DFT results

rVV10 predicts that VTaCTe2 in P3m1 has a calculated band gap of 0.0 eV.
HSE06 gives monoclinic ScInCS in P2/m, #10 (uniaxial [001] strain of +0.5%) a calculated band gap of 0.0 eV.
SCAN gives Be3HgSe4 in P-43m a calculated band gap of 2.0 eV.
HSE06 predicts that chalcopyrite CdSnAs2 has a calculated band gap of 0.2 eV. In experiments on it, the band gap is 0.26 eV.
GGA-PBEsol predicts that hexagonal NaH in P6_3/mmc, #194 has a calculated band gap of 3.1 eV.
GGA-PBEsol predicts that rhombohedral RbYbSe2 in R-3m, #166 ((0001)-plane biaxial strain: +0.5%) (remark: doubtful: two programs disagree under PBEsol) has a calculated band gap of 0.0 eV.
HSE06@PBE predicts that monoclinic LaCN2Cl in P2_1/m, #11 ((001)-plane biaxial strain: -3.6%) has a calculated band gap of 4.9 eV.
GGA-PBEsol predicts that rhombohedral Hf3PtS4Te4 in R3m, #160 has a calculated band gap of 0.0 eV.
optB88-vdW predicts that tetragonal MgZnHg2Te4 in I-42m, #121 has a calculated band gap of 0.4 eV.
vdW-DF gives orthorhombic MgZnNa4Si2Se8 in Amm2, #38 (under an applied pressure of 1 GPa) a calculated band gap of 1.4 eV.
LDA gives triclinic C14H12N2O4 in P-1, #2 a calculated band gap of 2.8 eV.
PBEsol+D3(BJ) predicts that trigonal PbP in P-3m1, #164 has a calculated band gap of 0.0 eV.
HSE06 gives tetragonal Ca3In2O6 in I4/mmm, #139 a calculated band gap of 2.4 eV.
vdW-DF2 gives trigonal Ga2BNAs2 in P3m1, #156 a calculated band gap of 0.0 eV.
HSEsol gives AsSeBr in P3m1 a calculated band gap of 1.5 eV.
HSE06 predicts that Cd2SeTe in P-4m2 (+1% uniaxial strain along [100]) has a calculated band gap of 1.0 eV.
HSE06 gives Co4Ga3Al in R-3m (at 3 GPa) a calculated band gap of 0.0 eV.
HSE06 predicts that monoclinic CdSbSe2I in C2/m, #12 has a calculated band gap of 1.7 eV.
HSE06+D3(BJ) predicts that triclinic C4Br4S3 in P-1, #2 (in the C4Cl4S3 lattice) has a calculated band gap of 2.4 eV.
vdW-DF gives tetragonal Mg2Zr2Mn in I4/mmm, #139 (uniaxial [110] strain of -1%) a calculated band gap of 0.0 eV.
r²SCAN predicts that Au2HgSiSeTe3 in P1 has a calculated band gap of 0.4 eV.
SG4 predicts that monoclinic C6H14N4O6 in P2_1/c, #14 ((100)-plane biaxial strain: +1.5%) has a calculated band gap of 3.1 eV.
r²SCAN gives orthorhombic Cs3NbSe2Te2 in Fmm2, #42 a calculated band gap of 1.9 eV.
GGA-PBEsol gives trigonal Na2IrF6 in P-31m, #162 ((0001)-plane biaxial strain: +0.5%) a calculated band gap of 0.0 eV.